We ran SCAN on InSc4YN6 (P-3m1) and found that its theoretical band gap is 0.78 eV. We ran r2SCAN on V2GaAlO8 (Cm) (remark: without LO-TO splitting) and found that its highest zone-center phonon frequency is 975 cm⁻¹. We ran LDA on Pb4Cd2Se3S3 (C2) (remark: doubtful: the gap is so narrow that the bands may be inverted) and found that its mean electron effective mass is 0.17 electron masses. We ran OFR2 on delafossite AlAgO2 (R-3m) (+1.6% biaxial strain in (0001), no Poisson relaxation) and found that its energy relative to the unstrained cell is 6.302 meV/atom and its mean in-plane stress, positive in tension is 5.795 GPa. When CuCaF6 (R-3) (+1.6% biaxial strain in (0001), no Poisson relaxation) is calculated with PBEsol (remark: doubtful: the average over energy may be far from the value at the Fermi level itself, and can even change the other way), the density of states within about 0.2 eV of the Fermi level is 0.665 states/eV per atom. We ran PBEsol on ZnCdTl2F6 (Fm-3m) (lattice fixed to that of Cs2CdZnF6) and found that its lowest optical phonon at the zone centre (negative if imaginary) is -28.16 cm⁻¹. When rocksalt ZrN (Fm-3m) is calculated with r2SCAN+D3(BJ), the density of states within about 0.2 eV of the Fermi level is 0.319 states/eV per atom, the mean Fermi velocity is 10.57 10⁵ m/s, the Drude plasma energy (mean over directions) is 8.944 eV and the resistivity times mean free path, ρλ (mean over directions) is 6.701 10⁻¹⁶ Ω m². When ZrN (Fm-3m) is measured, the plasma energy is 8.08 eV (film, Drude-Lorentz fit to a published dielectric function). When L21 AlRh2Mn is calculated with r2SCAN+rVV10, the density of states within about 0.2 eV of the Fermi level is 0.584 states/eV per atom, the mean Fermi velocity is 3.078 10⁵ m/s, the spin polarisation near the Fermi level is 63.96 % and the largest spin moment on one atom is 3.805 μB. When BiScLi2Te4 (P2/m) is calculated with HSE06, the mean distance from the Sc site to its 6 nearest neighbours is 2.964 Å. When Al2CuZr (P4/mmm) is calculated with PET-OMat-S (machine-learned potential), the elastic constant C44 is 83.55 GPa, the Poisson's ratio (Hill average) is 0.245, the longitudinal speed of sound in a polycrystal is 6.153 km/s, the transverse speed of sound in a polycrystal is 3.574 km/s and the elastic Debye temperature is 464.2 K. We ran PBEsol on CsLiCdO2 (C2/m) and found that its hole mass (harmonic mean over directions) is 1.510 m_e. When Au2PtIn (I4/mmm) is calculated with PBEsol (remark: doubtful), the resistivity times mean free path, ρλ (along c) is 9.117 10⁻¹⁶ Ω m². We ran HSE06 on Hf2O (P42/mnm) and found that its theoretical band gap is 0.00 eV. We ran PET-MAD-S 1.6 (machine-learned potential) on Li3VO4 (I-42m) and found that its volume is 10.5 Å³ per atom. Experimentally, Li3VO4 (Pmn21) has a volume of 10.65 Å³/atom (diffraction). When CuAu3Hf2 (P4mm) is calculated with PBEsol, the density of states within about 0.2 eV of the Fermi level is 0.490 states/eV per atom, the Drude plasma energy (mean over directions) is 2.429 eV, the Drude plasma energy (in the basal plane) is 2.630 eV, the Drude plasma energy (along c) is 1.964 eV, the resistivity times mean free path, ρλ (mean over directions) is 27.36 10⁻¹⁶ Ω m² and the resistivity times mean free path, ρλ (in the basal plane) is 22.65 10⁻¹⁶ Ω m². When Mo4SiC2P (P-6m2) is calculated with PBEsol (remark: without LO-TO splitting), the highest zone-center phonon frequency is 626 cm⁻¹. We ran SCAN on Zr3HfN (Pm-3m) and found that its density of states within about 0.2 eV of the Fermi level is 0.837 states/eV per atom. When CB4Cl6O (R3m) (at 4.5 GPa) is calculated with r2SCAN+D3(BJ), the lattice constant a is 10.19 Å, the lattice constant c is 6.929 Å, the density is 2.272 g/cm³, the mean distance to the nearest neighbour is 1.601 Å, the shortest distance from C to its first shell of neighbours is 1.125 Å and the longest distance from C to its first shell of neighbours is 1.125 Å. Measurements on CB4Cl6O (R3m) at ambient pressure find a = 11.15, c = 7.586 Å (292 K, diffraction). When ordered Sr0.5Ca0.5Cl (R-3m) is calculated with HSE06, the elastic constant C44 is 7.26 GPa, the Poisson's ratio (Hill average) is 0.361, the longitudinal speed of sound in a polycrystal is 3.925 km/s, the transverse speed of sound in a polycrystal is 1.833 km/s and the elastic Debye temperature is 183.8 K. We ran PBEsol on CuLa2Ba (P4mm) (lattice fixed to that of BaLa2Ag) and found that its resistivity times mean free path, ρλ (in the basal plane) is 14.56 10⁻¹⁶ Ω m² and its resistivity times mean free path, ρλ (along c) is 16.33 10⁻¹⁶ Ω m². When antiperovskite InY3C is calculated with PET-OMAD-S (machine-learned potential), the bulk modulus is 79 GPa. When YB2C2 (I4/mcm) (lattice fixed to that of CaB2C2) is calculated with r2SCAN, the density of states within about 0.2 eV of the Fermi level is 0.158 states/eV per atom. When Al4GaInN3P3 (Cm) (ε_[100] = +3%, uniaxial) is calculated with PBEsol, the energy relative to the unstrained cell is 6.701 meV/atom and the uniaxial stress, positive in tension is 4.569 GPa. We ran PET-MAD-S 1.6 (machine-learned potential) on TaTiGe (Fmmm) (remark: without LO-TO splitting) and found that its highest zone-center phonon frequency is 313 cm⁻¹. When Al2Ga2AsSb3 (P3m1) ((11-20) in-plane biaxial strain of -2%) is calculated with r2SCAN, the strain normal to the (11-20) plane is 1.341 %. We ran HSE06+D3 on LaH2Br (R-3m) (at 4.5 GPa) and found that its theoretical smallest direct gap is 3.638 eV. When ScTlF6 (R-3) (at 5 GPa) is calculated with HSE06, the theoretical band gap is 6.18 eV. When ordered Mo1.5W0.5N (Pmm2) (ε_[001] = +1%, uniaxial) is calculated with r2SCAN (remark: without LO-TO splitting), the highest zone-center phonon frequency is 572 cm⁻¹. We ran GW (G₀W₀@HSE06) on Zn5Se3STe (Cm) ((001) in-plane biaxial strain of +2%) and found that its theoretical smallest direct gap is 2.579 eV. We ran r2SCAN on Au2ZrSr (P4/mmm) (remark: without LO-TO splitting) and found that its highest zone-center phonon frequency is 154 cm⁻¹. When ZnSiPSb (Cc) ((001) in-plane biaxial strain of -1.5%) is calculated with PBEsol (remark: doubtful), the static dielectric constant is 15.6. We ran PET-OMat-S (machine-learned potential) on Si3GeSn2 (P3m1) and found that its elastic constant C44 is 34.17 GPa, its Poisson's ratio (Hill average) is 0.228, its Vickers hardness (empirical estimate) is 5.707 GPa, its longitudinal speed of sound in a polycrystal is 5.045 km/s, its transverse speed of sound in a polycrystal is 2.996 km/s and its elastic Debye temperature is 333.8 K.